Formula  Symmetry  Functional  Result  measured
CsKPbF6  P312  DFT-HSE06  computed direct band gap 5.87 eV; computed SOC-corrected band gap 5.82 eV; computed direct band gap with SOC 5.84 eV  -
Li₃Fe₄CrO₈  C2/m  DFT-HSE06  computed direct band gap 0.80 eV  -
SrAgAlF6  P-31c  DFT-r2SCAN  computed direct band gap 3.51 eV  -
KAuThSe₃  Cmcm  DFT-HSE06  computed direct band gap 2.42 eV; computed SOC-corrected band gap 2.34 eV; computed direct band gap with SOC 2.34 eV  -
Tl₂CdBr₂Cl₂  Ama2  DFT-HSE06  computed direct band gap 3.75 eV; computed SOC-corrected band gap 3.32 eV; computed direct band gap with SOC 3.37 eV  -
Rb2Y2PtO6  C2/m  DFT-HSE06  computed direct band gap 4.08 eV; computed SOC-corrected band gap 3.92 eV; computed direct band gap with SOC 3.92 eV  -
Na2ZnSe2  Ibam  DFT-HSE06  computed direct band gap 2.88 eV; computed SOC-corrected band gap 2.75 eV; computed direct band gap with SOC 2.75 eV  band gap 2.9 eV (powder, diffuse reflectance)
GeCl₄  P2₁/c  DFT-HSE06  computed direct band gap 5.67 eV; computed SOC-corrected band gap 5.62 eV  -